rhombohedral Ba2 Hf7 O16 (space group #148); DFT-r2SCAN; highest vibration at Γ, without the longitudinal shift: 772 cm⁻¹; strongest Raman line between 120 and 400 cm⁻¹: 303 cm⁻¹; scattering efficiency of the strongest Raman line between 120 and 400 cm⁻¹: 89.9 10⁻⁹ per cm and steradian; share of the strongest Raman line between 120 and 400 cm⁻¹ in the spectrum's area: 23 %; scattering efficiency of all the Raman lines between 120 and 400 cm⁻¹, longitudinal ones aside: 269.2 10⁻⁹ per cm and steradian
orthorhombic As1 In1 S1 (space group #62); rev-vdW-DF2; highest vibration at Γ, without the longitudinal shift: 291 cm⁻¹
B20 cobalt monosilicide; DFT-r2SCAN; highest vibration at Γ, without the longitudinal shift: 441 cm⁻¹; lowest optical vibration: 205 cm⁻¹; root-mean-square frequency of the vibrations: 302.1 cm⁻¹ [measured: highest zone-centre phonon 423.4 cm⁻¹ (B20 cubic, single crystal, 40 K, inelastic neutron scattering)]
β-Na2CuP2O7; r²SCAN+U; highest vibration at Γ, without the longitudinal shift: 1200 cm⁻¹; share of the strongest infrared line in the strength of all: 27 %; strength of the strongest infrared line: 1604 km/mol per formula unit; strength per volume of all the infrared lines: 39.66 km/mol per Å³; frequency of the strongest infrared line: 1033 cm⁻¹
tetragonal Ge1 Se4 Zn2 (space group #121); r²SCAN+rVV10; highest vibration at Γ, without the longitudinal shift: 279 cm⁻¹; strongest Raman line between 120 and 400 cm⁻¹: 209 cm⁻¹; scattering efficiency of the strongest Raman line between 120 and 400 cm⁻¹: 2646.3 10⁻⁹ per cm and steradian; share of the strongest Raman line between 120 and 400 cm⁻¹ in the spectrum's area: 39 %; scattering efficiency of all the Raman lines between 120 and 400 cm⁻¹, longitudinal ones aside: 5894.7 10⁻⁹ per cm and steradian
tetragonal lithium cyanamide (Li2CN2) (space group #139); DFT-r2SCAN; highest vibration at Γ, without the longitudinal shift: 2058 cm⁻¹; strongest Raman line between 700 and 1400 cm⁻¹: 1317 cm⁻¹; scattering efficiency of the strongest Raman line between 700 and 1400 cm⁻¹: 126.0 10⁻⁹ per cm and steradian; share of the strongest Raman line between 700 and 1400 cm⁻¹ in the spectrum's area: 58 %; scattering efficiency of all the Raman lines between 700 and 1400 cm⁻¹, longitudinal ones aside: 126.0 10⁻⁹ per cm and steradian [measured: highest zone-centre phonon 2035 cm⁻¹ (powder, diffuse-reflectance FTIR)]
orthorhombic Au3 Ba1 Cd2 (space group #63); DFT-r2SCAN; highest vibration at Γ, without the longitudinal shift: 183 cm⁻¹; lowest optical vibration: 18 cm⁻¹; frequency of Ba in step with its own copies: 66 cm⁻¹
SrCa(O2)2 (space group C2); DFT-r2SCAN; highest vibration at Γ, without the longitudinal shift: 885 cm⁻¹; scattering efficiency of the strongest Raman line between 120 and 400 cm⁻¹: 38.7 10⁻⁹ per cm and steradian; share of the strongest Raman line between 120 and 400 cm⁻¹ in the spectrum's area: 5 %; scattering efficiency of all the Raman lines between 120 and 400 cm⁻¹, longitudinal ones aside: 169.6 10⁻⁹ per cm and steradian
monoclinic tin(II) oxalate (SnC2O4) (space group #15); r²SCAN+rVV10; highest vibration at Γ, without the longitudinal shift: 1653 cm⁻¹; scattering efficiency of the strongest Raman line between 120 and 400 cm⁻¹: 47.0 10⁻⁹ per cm and steradian; share of the strongest Raman line between 120 and 400 cm⁻¹ in the spectrum's area: 6 %; scattering efficiency of all the Raman lines between 120 and 400 cm⁻¹, longitudinal ones aside: 144.7 10⁻⁹ per cm and steradian
orthorhombic P3 Pd3 Zr2 (space group #62); DFT-r2SCAN; highest vibration at Γ, without the longitudinal shift: 420 cm⁻¹; lowest optical vibration: 47 cm⁻¹; root-mean-square frequency of the vibrations: 211.7 cm⁻¹
monoclinic Cu1 Mo2 O7 (space group #13); r²SCAN+U; highest vibration at Γ, without the longitudinal shift: 1002 cm⁻¹; share of the strongest infrared line in the strength of all: 27 %; strength of the strongest infrared line: 2524 km/mol per formula unit; strength per volume of all the infrared lines: 61.59 km/mol per Å³; frequency of the strongest infrared line: 716 cm⁻¹
tetragonal Au2 Ba1 Sn2 (space group #129); DFT-r2SCAN; highest vibration at Γ, without the longitudinal shift: 144 cm⁻¹; lowest optical vibration: -13 cm⁻¹